Computed values

PBEsol predicts that Ag2CdSiSe3Te (Cm) (at 0.5 GPa) has a cell length a of 8.435 Å, a lattice parameter b of 8.269 Å, a cell parameter along the c axis of 7.245 Å, a ρ of 5.748 g/cc and an average nearest-neighbor distance of 2.443 Å. r²SCAN predicts that tetragonal AuCoBa₂N (P4/mmm) has a cell length a of 5.747 Å, a cell parameter along the c axis of 3.537 Å, a ρ of 7.741 g/cc and an average nearest-neighbor distance of 2.532 Å. r²SCAN predicts that Zr4TiMg5 (P4/mmm) (-1% biaxial strain in the (001) plane) has a cell length a of 3.446 Å, a cell parameter along the c axis of 17.76 Å, a ρ of 4.206 g/cc, an average nearest-neighbor distance of 3.001 Å, a shortest bond length from Ti to its first coordination sphere of 2.920 Å and a maximum distance from Ti to its first-shell neighbors of 2.920 Å. PBEsol gives orthorhombic Au₂V (Cmcm) (-1.5% uniaxial strain along [100]) a cell length a of 8.291 Å, a lattice parameter b of 4.806 Å, a cell parameter along the c axis of 4.805 Å, a ρ of 15.44 g/cc, an average nearest-neighbor distance of 2.731 Å and a shortest bond length from Au to its first coordination sphere of 2.719 Å. Experimentally, Au2V (Cmcm) has a = 8.482, b = 4.81, c = 4.684 Å (diffraction, on the paper's own axes). r²SCAN gives cubic IrLaSi (P2₁3) (at 2 GPa) a cell length a of 6.378 Å, a ρ of 9.197 g/cc, an average nearest-neighbor distance of 2.588 Å, a shortest bond length from Ir to its first coordination sphere of 2.326 Å, a maximum distance from Ir to its first-shell neighbors of 2.326 Å and a relative volume variation of -1.620 %. Experiment gives IrLaSi (cubic IrLaSi type, P213) at ambient pressure a = 6.377 Å (X-ray powder diffraction). r²SCAN gives PbSe (Pm-3m) a cell length a of 3.765 Å, a ρ of 8.905 g/cc, an average nearest-neighbor distance of 3.260 Å, a shortest bond length from Pb to its first coordination sphere of 3.260 Å and a maximum distance from Pb to its first-shell neighbors of 3.260 Å. In experiments on PbSe (clausthalite, Fm-3m), the density is 8.275 g/cm³ (calculated from X-ray cell). r²SCAN gives orthorhombic TaFePb₂O₆ (Pmm2) (-1% uniaxial strain along [001]) (remark: not the ground state) a cell length a of 3.970 Å, a lattice parameter b of 8.064 Å, a cell parameter along the c axis of 4.092 Å, a ρ of 9.471 g/cc, an average nearest-neighbor distance of 2.028 Å and a shortest bond length from Pb to its first coordination sphere of 2.403 Å. HSE06 gives trigonal Zn₅MgSe₂Te₄ (P3m1) a cell length a of 4.265 Å, a cell parameter along the c axis of 21.11 Å, a ρ of 5.092 g/cc, an average nearest-neighbor distance of 2.583 Å, a shortest bond length from Se to its first coordination sphere of 2.471 Å and a maximum distance from Se to its first-shell neighbors of 2.565 Å. HSE06+D3 gives HfS2 (Fd-3m) a cell length a of 10.26 Å, a ρ of 5.966 g/cc, an average nearest-neighbor distance of 2.534 Å and a d_min(Hf–any atom) of 2.534 Å. Experimentally, HfS2 (hexagonal, P-3m1) has a density of 6.03 g/cm³ (theoretical density). r²SCAN predicts that MnP-type PdSi (Pnma) (+0.75% uniaxial strain along [010]) has a cell length a of 5.565 Å, a lattice parameter b of 3.491 Å, a cell parameter along the c axis of 6.106 Å, a ρ of 7.532 g/cc, an average nearest-neighbor distance of 2.436 Å and a shortest bond length from Pd to its first coordination sphere of 2.436 Å. In the lab, PdSi (Pnma) shows a = 5.599, b = 3.381, c = 6.133 Å (diffraction, on the paper's own axes). In the lab, unstrained PdSi (Pnma) shows a density of 7.69 g/cm³. HSE06+D3 gives rhombohedral AsCl₃ (R3̄) (at 3 GPa) a cell length a of 6.171 Å, a cell parameter along the c axis of 18.29 Å, a ρ of 2.994 g/cc, an average nearest-neighbor distance of 2.194 Å, a shortest bond length from As to its first coordination sphere of 2.194 Å and a maximum distance from As to its first-shell neighbors of 2.194 Å. r²SCAN gives tetragonal ScBaTe₂F (P4/mmm) a cell length a of 5.814 Å, a cell parameter along the c axis of 4.214 Å, a ρ of 5.322 g/cc and an average nearest-neighbor distance of 2.724 Å.